Calculated properties

PBEsol predicts that tetragonal NbZr2CN2(110) [I4/mmm] (9.0 Å thin film) has a calculated band gap of 0.00 eV. B1WC predicts that the Bi_As defect (6-fold site) in orthorhombic Zn4As2Se [Cmcm] (site fraction 1/8) has a calculated widest gap near the Fermi level of 0.726 eV and a calculated gap between filled and empty levels of 0.726 eV. PET-OMAD-S (machine-learned potential) gives Ca substituting for Mg in MgSc2CSn [P2/m] (1 in 6) a substitution energy of 0.04 eV. HSE06 gives hexagonal NiFe2Mn(11-20) [P-6m2] (3.7 Å thin film) (remark: doubtful) a work function of 3.54 eV. HISS gives orthorhombic ZrSnS3(010) [Pnma] (5.5 Å thin film) a calculated band gap of 2.72 eV. As measured, bulk ZrSnS3 (Pnma) has a band gap of 1.21 eV (powder, optical measurement). SOGGA gives the neutral V_Si defect in cubic Mn2TaSi [Fm-3m] (simulation box of 32 atoms) a density of states within about 0.4 eV of the Fermi level of 0.682 states/eV per atom, a spin polarisation near the Fermi level of -66.05 %, a net spin moment of the cell of 11.92 μB and a largest spin moment on one atom of 1.369 μB. PBEsol predicts that the Bi_Cd defect in orthorhombic ZrCdRbF7 [Cmcm] (site fraction 1/4) has a net spin moment of the cell of 1 μB. r2SCAN+SOC gives the (100) surface of La2Rh2Pd [Immm] (9.1 Å film) (remark: doubtful: it includes the strain energy of another functional's geometry) a surface energy of 1.18 J/m². r2SCAN+D4 gives monoclinic B3NPAs(010) [Cm] (4.4 Å thin film) an ionization energy of 5.40 eV. DD-RSH-CAM gives the K_Mo defect in scheelite-type MoCaO4 (site fraction 1/8) (remark: doubtful) a calculated widest gap near the Fermi level of 4.128 eV. Experiment gives undoped MoCaO4 (I41/a) a band gap of 3.87 eV (powder, optical band gap). r2SCAN+rVV10 predicts that tetragonal RuBaP(100) [P4/nmm] (4.0 Å thin film) (remark: doubtful: it includes the strain energy of another functional's geometry) has a surface energy of 1.17 J/m². HISS predicts that Cl substituting for Se (site 2 of 2) in In5Se6 [C2/m] (16.7% Cl) has a density of states within about 0.4 eV of the Fermi level of 0.002 states/eV per atom. HSE06 predicts that monoclinic ordered Cs0.5Rb0.5InO(010) [Cm] (7.1 Å thin film) has a mean distance to the nearest neighbour of 2.400 Å, a distance between the film's outermost nuclei of 5.733 Å and a shortest distance between two atoms of 2.100 Å. PET-MAD-S 1.6 (machine-learned potential) predicts that a neutral Au vacancy (site 3 of 7) in Au14CuGe [Amm2] (32-atom cell, from the pure elements) has a formation energy of 0.32 eV. PBEsol gives the Pt_Pd defect (12-fold site) in monoclinic Pd5La3Si [C2/m] (site fraction 1/20) a substitution energy of -0.41 eV. LDA predicts that the neutral S_Se defect in rhombohedral ordered Sb2S0.5Se0.5Te2 [R3m] (40-atom cell, μi = μi(pure element)) has a formation energy of -0.02 eV. PBEsol gives the (010) surface of Zr2CoSi2 [C2/m] (7.7 Å film) a density of states within about 0.2 eV of the Fermi level of 0.973 states/eV per atom. PBEsol predicts that the neutral V_Nb defect in tetragonal GaNbZr [P4/nmm] (simulation box of 24 atoms) has a density of states within about 0.4 eV of the Fermi level of 0.835 states/eV per atom. PET-OMat-S (machine-learned potential) gives the Si_Ga defect (site 3 of 3) in monoclinic Ga3Cu4ScO8 [P2/m] (site fraction 1/6) a substitution energy of -0.46 eV. r2SCAN+rVV10 predicts that the Br_Cl defect (2-fold site) in triclinic H4CdCN2OCl2 [P-1] (site fraction 1/8) has a substitution energy of 0.34 eV. r2SCAN gives monoclinic W3Ta4Ti4 [C2/m] a lattice constant a of 29.11 Å, a lattice constant b of 4.545 Å, a lattice constant c of 2.829 Å, a density of 13.06 g/cm³, a mean distance to the nearest neighbour of 2.733 Å and a β of the conventional cell of 95.21 °. PBEsol predicts that the Y_Mg defect in normal spinel Al2MgO4 (site fraction 1/8) (remark: doubtful) has a net spin moment of the cell of 0.296 μB and a largest spin moment on one atom of 0.003 μB. PET-OMat-S (machine-learned potential) gives the B_Ga defect (site 1 of 2) in monoclinic Ga4ZnGeN6 [Cm] (site fraction 1/12) a substitution energy of 0.62 eV. HISS predicts that monoclinic Sb3Te2Se2(010) [C2/m] (10.7 Å thin film) has a density of states within about 0.2 eV of the Fermi level of 0.207 states/eV per atom. DD-RSH-CAM predicts that triclinic BiN9 [P-1] has a calculated widest gap near the Fermi level of 3.835 eV and a calculated gap between filled and empty levels of 3.835 eV. r2SCAN+D3(BJ) predicts that the Ba_Ca defect (18-fold site) in triclinic In4Mg7Ca3 [P-1] (site fraction 1/6) has a substitution energy of -0.08 eV. HSE06 gives a sheet of PtSnHfS6 a calculated widest gap near the Fermi level of 2.507 eV and a calculated gap between filled and empty levels of 2.507 eV. HSE06 gives tetragonal PdPtFe2(110) [P4/mmm] (5.7 Å thin film) (remark: doubtful: the run may have ended in a false, metastable or unconverged electronic or spin state) a density of states within about 0.2 eV of the Fermi level of 0.338 states/eV per atom, a spin polarisation near the Fermi level of -29.47 % and a largest spin moment on one atom of 3.602 μB. MS2 gives Zr2TiSiO8 [Pm] (remark: doubtful: it includes the strain energy of another functional's geometry) an energy of mixing from ZrTiO4 and ZrSiO4 in the Pmn21 structure of 1.756 meV/atom. PBEsol0 predicts that tetragonal ZnAu2At4 [P-42m] has a calculated widest gap near the Fermi level of 1.614 eV and a calculated gap between filled and empty levels of 1.614 eV. HSE06 predicts that the Pb_Ga defect in monoclinic Al2GaP3 [P2_1] (site fraction 1/4) has a calculated widest gap near the Fermi level of 1.121 eV and a calculated gap between filled and empty levels of 0.000 eV. PBEsol predicts that monoclinic Ag3Ni2PtO6(010) [C2/m] (9.0 Å thin film) has a work function of 4.94 eV.